intermetallic Ni₄CuAl₃ [No. 123] / r²SCAN / V/N: 11.5 Å3/atom
intermetallic TaRu₅ [No. 123] / r²SCAN+SOC / density of states within about 0.2 eV of the Fermi energy: 0.947 states/eV per atom
Ba2AuO2Br [R-3m] / BEEF-vdW / lowest Γ-point phonon frequency excluding acoustic modes (imaginary reported as negative): 40.53 cm⁻¹
Rb4KH5 [R-3m] / r²SCAN / unit-cell parameter a: 4.194 Å / c: 51.48 Å / mass density: 2.452 g/cc / nearest-neighbor distance averaged over all atoms: 2.958 Å
intermetallic IrRhCdGa [No. 216] / PET-OMAD-S (machine-learned potential) / V/N: 14.8 Å3/atom
GaPOS₃ [No. 1], +2.4% [001] uniaxial strain / vdW-DF / V/N: 22.5 Å3/atom
AgCuAl2Se4 [I-4], at 4 GPa / r²SCAN / unit-cell parameter a: 5.673 Å / c: 10.87 Å / mass density: 5.139 g/cc / nearest-neighbor distance averaged over all atoms: 2.394 Å / average nearest-neighbor distance at the 4-coordinate Al site: 2.368 Å
ordered W₀.₅Mo₀.₅S₂ [No. 187] / PET-OMat-S+D3(BJ) (machine-learned potential) / V/N: 17.6 Å3/atom
Zr5NbC2N4 [Amm2] / PBEsol / density of states within about 0.4 eV of the Fermi energy: 0.527 states/eV per atom / modulus of rigidity (Hill average): 77.72 GPa / polycrystalline Young's modulus (Hill): 208.1 GPa / Hill-averaged Poisson ratio: 0.339 / vL (polycrystal): 6.908 km s⁻¹ / shear sound speed (polycrystalline): 3.409 km s⁻¹
Li₄HCl₂Br [No. 10] / PBEsol0 / computed minimum direct band gap: 5.643 eV
GaAl4As5 [I-4] / GFN1-xTB (tight binding) / bulk elastic modulus: 65 GPa
4H-Ge [P63/mmc], +3.6% biaxial strain in the (11-20) plane, other dimensions held / PBEsol / strain energy per atom: 29.18 meV/atom / average in-plane stress (tensile positive): 5.230 GPa
SnZnCu₂SeTe₃ [No. 8], +3% (001) biaxial strain / PET-OMat-S (machine-learned potential) / V/N: 28.6 Å3/atom
MgHfN₂ (magnesium hafnium nitride) [No. 141] / DD-r²SCANH / computed minimum direct band gap: 2.030 eV
LaOsSi₃ (lanthanum osmium silicide) [No. 107], -3% (001) biaxial strain / r²SCAN (remark: without LO-TO splitting) / highest phonon wavenumber at q = 0 (without LO–TO splitting): 415 cm⁻¹
AlB₂N₃ [No. 8], +2% (001) biaxial strain / r²SCAN+rVV10 / unit-cell parameter a: 5.842 Å / b-axis length: 2.682 Å / c: 6.977 Å / mass density: 2.823 g/cc / nearest-neighbor distance averaged over all atoms: 1.539 Å / shortest B nearest-neighbour distance: 1.474 Å
GaLiSSe [No. 8] / rVV10 / harmonic mean of the directional hole effective masses: 0.560 m0
Fe₂AsPTe₂ [No. 2] / N12 / electron effective mass: 0.92 m0
Zn₃Mg₂Se₄Te [No. 160] / mBJ / computed minimum direct band gap: 1.854 eV
intermetallic MnCu₂Ga [No. 123] / PBEsol (remark: not the ground state) / enthalpy of formation: -0.03 eV per atom
bismuth thiobromide (BiSBr) [No. 11] / LDA (remark: without LO-TO splitting) / highest phonon wavenumber at q = 0 (without LO–TO splitting): 259 cm⁻¹; vs experiment: BiSBr (Pnma): highest zone-centre phonon = 287 cm⁻¹ (at room temperature, by Raman spectroscopy, on crystals)
intermetallic TaCo₂Al [No. 225], uniaxially strained by -2.25% along [110], zero transverse strain / PBEsol+SOC / density of states within about 0.2 eV of the Fermi energy: 0.512 states/eV per atom / maximum site-projected spin moment: 0.938 μ_B / maximum absolute local orbital moment: 0.052 μ_B; vs experiment: unstrained TaCo2Al (Fm-3m): ordered moment = 0.75 μB (for Co)
MgCuZn2 [P4/mmm] / r²SCAN / density of states within about 0.2 eV of the Fermi energy: 0.210 states/eV per atom / average vF: 12.33 10⁵ m/s / direction-averaged ωp: 8.022 eV / in-plane Drude plasma frequency: 7.983 eV / ħω_p,c: 8.098 eV / product of resistivity and electron mean free path, averaged over directions: 10.12 10⁻¹⁶ Ω m²
InBY₄Sb₆ [No. 8] / r²SCAN / enthalpy of formation: -0.45 eV per atom